Calculated properties

Crystal & Space group & System & Theory & Remark & Result & measured \\
\hline
NiPdAuZn$_{3}$ & No. 139 & - & r²SCAN & - & near-Fermi-level density of states (DOS, window half-width ≈ 0.4 eV) 0.312 states/eV per atom & - \\
Cd$_{2}$Be$_{3}$Te$_{5}$ & No. 119 & - & SCAN+rVV10 & doubtful & CBM effective mass 0.18 m0 & - \\
Pb$_{3}$SiC & No. 8 & - & SevenNet-l3i5 (machine-learned potential) & doubtful: it relaxed to a cell whose proportions differ from the given one's by over 8% & formation energy from the elements 0.8 eV atom⁻¹ & - \\
Sc3Hf2ZrRu3Ir3 & Imm2 & -2.25% biaxial strain in the (010) plane, other dimensions held & r²SCAN & - & average nearest-neighbor distance ⟨d$_{NN}$⟩ 2.731 Å; min. Sc–1NN distance 2.728 Å; longest Sc–X distance (X = first-shell neighbor) 2.785 Å & - \\
W$_{2}$In$_{2}$C & No. 194 & - & GGA-PBEsol & - & near-Fermi-level density of states (DOS, window half-width ≈ 0.2 eV) 0.526 states/eV per atom & - \\
LuNdO2 & R-3m & - & SevenNet-0 (machine-learned potential) & - & formation energy from the elements -2.9 eV atom⁻¹ & - \\
Bi$_{2}$Sb$_{2}$STe$_{5}$ & - & two-dimensional (2D) nanosheet & HSE & - & calculated energy gap 1.1 eV & - \\
W$_{3}$RuS$_{4}$ & No. 2 & - & GGA-PBEsol & - & minimum optical phonon frequency ω$_{min}$ at the Γ point (imaginary modes negative) 98.84 cm⁻¹ & - \\
Co$_{2}$Zn$_{2}$SnSi & No. 38 & - & MACE-MPA-0 (machine-learned potential) & - & formation energy from the elements -0.1 eV atom⁻¹ & - \\
ordered Ga$_{0.25}$Al$_{0.75}$N & No. 215 & - & GGA-PBEsol & without LO-TO splitting & highest Γ-point phonon frequency 703 cm⁻¹ & - \\
Na$_{2}$AgRhCl$_{6}$ & No. 225 & - & HSE & - & V/N 25 Å3/atom & - \\
MoV$_{2}$Te$_{4}$ & No. 12 & - & PET-OMat-S (machine-learned potential) & - & bulk elastic modulus 53 GPa & - \\
Y3Pd2In3 & P-62m & -2.4% biaxial strain in the (0001) plane & rMS-RPBEl & - & average of the two in-plane principal stresses (tension taken as positive) -1.806 GPa & - \\
Pb$_{2}$MgWO$_{6}$ & No. 14 & - & r²SCAN & - & V/N 13 Å3/atom & Pb2MgWO6 (Pnma): volume = 12.88 Å³/atom (diffraction) \\
SnS$_{2}$ & - & two-dimensional (2D) nanosheet, +1.2% equibiaxial in-plane strain & LDA & - & CBM effective mass 0.36 m0 & - \\
V6Cu3Ag & Amm2 & - & GGA-PBEsol & - & near-Fermi-level density of states (DOS, window half-width ≈ 0.2 eV) 0.786 states/eV per atom & - \\
YNiAl4Si2 & R-3m & - & r2SCAN+rVV10 & - & near-Fermi-level density of states (DOS, window half-width ≈ 0.2 eV) 0.206 states/eV per atom & - \\
CdZr3C2 & P63/mmc & - & LDA & - & near-Fermi-level density of states (DOS, window half-width ≈ 0.4 eV) 0.508 states/eV per atom & - \\
Mn4CoPtNi4 & P4/m & +3% biaxial strain in the (001) plane, other dimensions held & optB86b-vdW & not the ground state & near-Fermi-level density of states (DOS, window half-width ≈ 0.2 eV) 1.004 states/eV per atom; spin polarization near the Fermi level 12.97 %; largest local spin magnetic moment μ$_{spin}$ 3.206 μB & - \\
NbIrCuAl & No. 216 & - & PBEsol+DMFT & - & largest local d moment surviving at long times in the paramagnet 0.064 μB; instantaneous d-shell moment (maximum over sites) 1.707 μB; effective mass enhancement 1.068 & - \\
Co2Ni3Al3 & Amm2 & - & BEEF-vdW & - & net spin moment 0.2 μB/atom & - \\
Nb$_{4}$AlC$_{3}$ MAX phase & - & - & GGA-PBEsol & - & V/N 13 Å3/atom & - \\
WCrFe & No. 74 & - & MS-B86bl & - & formation energy from the elements 0.1 eV atom⁻¹ & - \\
MnNi$_{3}$S$_{4}$ & No. 215 & using the ZnNi$_{3}$S$_{4}$ cell parameters & GGA-PBEsol & - & average nearest-neighbor distance ⟨d$_{NN}$⟩ 2.148 Å; mean Mn-site bond distance (CN = 10) 2.359 Å & - \\
TiBi & P213 & on the lattice of ZrBi & PET-OMAD-S (machine-learned potential) & - & bulk elastic modulus 53 GPa & - \\
OsAl$_{2}$B$_{2}$ & No. 127 & - & SevenNet-0 (machine-learned potential) & - & minimum optical phonon frequency ω$_{min}$ at the Γ point (imaginary modes negative) 100.1 cm⁻¹ & - \\
Ir5InAl4 & P4/mmm & - & r2SCAN+rVV10 & - & near-Fermi-level density of states (DOS, window half-width ≈ 0.2 eV) 0.227 states/eV per atom & - \\
Fe5Al3 & Immm & - & PET-OMat-S (machine-learned potential) & - & elastic-constant Debye temperature T$_{D}$ 525.8 K & - \\
Co$_{5}$Pd$_{2}$Ni$_{5}$ & No. 12 & - & r²SCAN & - & net spin moment 1.1 μB/atom & - \\
Y$_{3}$NbO$_{7}$ & No. 63 & +0.8% equibiaxial strain in (001) & HSE & - & lattice constant a 10.59 Å; b-axis length 7.357 Å; lattice constant c 7.412 Å; density 5.423 g/cm^3; average nearest-neighbor distance ⟨d$_{NN}$⟩ 2.084 Å; min. Nb–1NN distance 1.939 Å & - \\
Fe2PtCu8 & C2/m & - & EAM (force field) & - & V/N 12 Å3/atom & - \\
ScBiIn$_{2}$O$_{6}$ & No. 187 & using the YBiIn$_{2}$O$_{6}$ cell parameters & HSE & - & calculated energy gap 2.2 eV & - \\